DFT results

crystal, symmetry, system, theory, remark, result, experiment
NaCl-type mercuric sulfide, -, -, r2SCAN, -, density of states within about 0.2 eV of the Fermi level 0.439 states/eV per atom; mean Fermi velocity 5.204 10⁵ m/s; energy relative to the P3m1 structure 148.7 meV/atom, -
Cs2FeSe2, Ibam, -, PBEsol, -, shear modulus (Hill average) 7.32 GPa; Young's modulus (Hill average) 19.50 GPa; largest spin moment on one atom 3.235 μB; Poisson's ratio (Hill average) 0.333; longitudinal speed of sound in a polycrystal 2.489 km/s; transverse speed of sound in a polycrystal 1.246 km/s, -
NaAu3ZrTe4, P-42m, -3.6% biaxial strain in the (100) plane, r²SCAN+SOC, doubtful, hole mass (harmonic mean over directions) 1.867 m_e, -
TiZrVTe6, Cm, (001) plane strained biaxially by +0.8%, HSE06, -, net magnetic moment 0.2 μB/atom, -
6R-tantalum diselenide, -, [11-20] axis strained uniaxially by +0.5%, HSE06+D3(BJ), -, volume 20 Å³/atom, unstrained TaSe2 (P63/mmc): volume = 21.75 Å³/atom (diffraction)
Fe3Pt4Si, I4/mmm, -, r2SCAN, -, density of states within about 0.2 eV of the Fermi level 0.578 states/eV per atom; spin polarisation near the Fermi level -58.90 %; shear modulus (Hill average) 68.68 GPa; Young's modulus (Hill average) 186.5 GPa; elastic constant C11 278.0 GPa; elastic constant C12 224.3 GPa, -
Sc5BiSe4, Immm, (001) plane strained biaxially by -1%, optB88-vdW, -, density of states within about 0.2 eV of the Fermi level 0.588 states/eV per atom, -
CsNa2Bi, Fm-3m, -, PBEsol+D3, -, lowest optical phonon at the zone centre (negative if imaginary) 53.65 cm⁻¹, -